1. NbWTi4Si2C8 (space group Pm): optB88-vdW (remark: doubtful: it includes the strain energy of another functional's geometry) E_mix (ref. WTi₂SiC₄ and NbTi₂SiC₄, both Pm) -7.669 meV per atom
2. triclinic Au₂CuAg₃In₈ (space group P1): r²SCAN+D3(BJ)-ATM DOS within ~0.4 eV of EF 0.365 states/eV per atom
3. trigonal NaNiO₆I (space group P312), neutral O vacancy (V_{O}), cell size N_atoms = 27: PBEsol+DMFT largest lasting magnetic moment of any d shell in the paramagnetic regime 0.126 μB, maximum equal-time d-shell moment 1.229 μB
4. rhombohedral Mg₂Zn₃S₄Te (112̄0) surface (space group R3m), film thickness 3.9 Å: N12 electron affinity 3.06 eV
5. tetragonal Mg₂WPd₉ (space group P4/mmm): HISS atomic volume 15.1 Å3/atom
6. B2 VRu (space group Pm-3m), Au substituting for V, 1 in 16: r²SCAN+rVV10 DOS within ~0.4 eV of EF 1.183 states/eV per atom
7. monoclinic PbGe₂Br₆ (space group C2/m), two-dimensional crystal, 1 ML: rVV10 electron affinity 4.48 eV
8. monoclinic Hf₄S (001) surface (space group P2/c), film thickness 5.7 Å: PBEsol WF 3.38 eV
9. orthorhombic Mn₃AlB₄ (space group Pmmm), neutral Al-on-B antisite (Al_{B}) (3-fold site), cell size N_atoms = 32: PBEsol DOS within ~0.4 eV of EF 0.525 states/eV per atom, spin polarization P close to the Fermi level 9.32 %, total magnetization of the cell 7.24 μB, highest spin moment of any atom 1.354 μB
10. orthorhombic Mg₃SSe₂ (100) surface (space group Immm), film thickness 9.5 Å: HISS (remark: doubtful: it includes the strain energy of another functional's geometry) surface energy σ 0.90 J/m²
11. orthorhombic Au₃Ag₄ (space group Immm): EAM (force field) atomic volume 16.8 Å3/atom
12. monoclinic Al₅P₂As₂Sb (space group Cm), Ge substitutional on P (Ge_{P}) (site 1 of 2), on 1 of 10 sublattice sites: r2SCAN lattice parameter along the a axis 13.40 angstrom, unit-cell parameter b 3.994 angstrom, c-axis length 9.921 angstrom, average bond length at the dopant site (4 nearest neighbors) 2.425 angstrom, ΔV/V (per-atom volumes) 0.532 %
13. tetragonal NiTaO₄ (110) surface (space group I4₁md), film thickness 4.6 Å: r2SCAN electron affinity 6.46 eV
14. monoclinic CaP₄ (010) surface (space group P2₁/c), film thickness 10.3 Å: r2SCAN surface energy σ 0.82 J/m²
15. orthorhombic LiH₂AsOF₆ (space group Imma), neutral F vacancy (V_{F}) (site 1 of 2), cell size N_atoms = 44: HSE06 calculated energy separation between the highest filled and lowest empty states 2.642 eV, total magnetization of the cell 1 μB
16. Pd3AgHg3 (space group C2/m): r2SCAN atomic volume 17.7 Å3/atom
17. tetragonal ZrTiGe (001) surface (space group I4/mmm), film thickness 22.3 Å: PBEsol surface energy σ 1.88 J/m²
18. orthorhombic NaCa₃Bi₂H (100) surface (space group Immm), film thickness 4.6 Å: LDA calculated band gap 1.00 eV
19. rhombohedral B₄PAs₂Sb (112̄0) surface (space group R3m), film thickness 3.4 Å: PBEsol surface energy σ 1.11 J/m²
20. rocksalt vanadium nitride (space group Fm3̄m): PBEsol Poisson's ratio (Voigt–Reuss–Hill average) 0.279, polycrystalline longitudinal sound velocity 9.578 km s⁻¹, isotropic aggregate VS 5.304 km s⁻¹, Debye temperature from elastic wave velocities 863.2 K [measured: Debye temperature 420 K (B1, calorimetric, computed per mole of metal atoms only, low-temperature specific heat); VN (Fm-3m): Poisson's ratio 0.256 (film, VRH average of measured elastic constants)]
21. AgFeZr2F11 (space group C2/m): r²SCANh (remark: doubtful) calculated largest eigenvalue gap in the neighborhood of the Fermi level 2.840 eV
22. tetragonal Ta₂Ir₂AlSb (110) surface (space group I4̄2d), film thickness 10.7 Å: TASK WF 3.98 eV
23. CaTaNO2 (space group I4/mcm): PBEsol incompressibility 196 GPa
24. YScGa (space group P4/nmm): r2SCAN DOS within ~0.4 eV of EF 1.056 states/eV per atom
25. rhombohedral calcium zirconate (CaZrO₃) (space group R3c), (112̄0) surface plane, film thickness 8.4 Å: HSE06 calculated direct gap Eg,dir 5.129 eV
26. monoclinic Ag₂HgSnS₂Se₂ (space group C2), Te substitutional on Se (Te_{Se}), on 1 of 8 sublattice sites: r²SCAN+rVV10 (remark: doubtful: it includes the strain energy of another functional's geometry) ΔE_sub 0.31 eV
27. β-Sr2SiO4 (space group P21/c), Nb substituting for Si, 1 in 4: r²SCAN+rVV10 ΔE_sub 3.17 eV
28. trigonal Hf₃TiSe₅Te₃ (space group P3m1): r²SCAN+D3(BJ) enthalpy of formation -1.27 eV/atom
29. hexagonal ordered WSe₁.₅Te₀.₅ (space group P6̄m2), neutral W vacancy (V_{W}) (site 3 of 3), cell size N_atoms = 36: vdW-DF2 (remark: doubtful: the moment doesn't fit the electron count, so bands are partly filled on this k-mesh) total magnetization of the cell 0.736 μB, highest spin moment of any atom 0.079 μB
30. trigonal ScAl₅N₆ (101̄0) surface (space group P31m), film thickness 9.6 Å: LDA (remark: doubtful: it includes the strain energy of another functional's geometry) surface energy σ 2.60 J/m²
31. hexagonal ZrNb₃N₄ (space group P6̄m2): HSE06 DOS within ~0.4 eV of EF 0.190 states/eV per atom
32. LaYCo2 (space group Amm2): r2SCAN (remark: doubtful: a missing or small moment may come from starting with too little spin, or none) enthalpy of formation 0.06 eV/atom